Simulation summary

crystal	symmetry	case	theory	remark	electron affinity (EA) [eV]	measured
zirconium oxide ZrO2	No. 137	(100) surface, slab thickness = 3.6 Å	DFT (PBE)	-	2.5	ZrO2 (phase not stated): electron affinity 2.5 eV
silver indium selenide AgInSe2	No. 129	(100) surface, slab thickness = 7.9 Å	DFT (r2SCAN)	-	4.7	-
orthorhombic ZnGeN2 (010)	No. 33	slab thickness = 9.6 Å	HSE06@PBE	-	4.0	-
Ba2LaSbO6 (010)	No. 12	slab thickness = 9.1 Å	DFT (PBEsol)	-	3.0	-
Hg2SeTe (11-20)	No. 160	slab thickness = 4.6 Å	RPBE	-	3.5	-
Hf2ZrS3Se3	-	isolated sheet	DFT (PBEsol)	-	5.2	-
TiPI	P3m1	sheet, 2 layers	PBE+D3(BJ)	doubtful	3.7	-
alpha-GeSe	Pnma	sheet, 1 layer	DFT (PBE)	-	3.3	GeSe (Pnma): electron affinity 4.27 eV (ionisation energy less the band gap)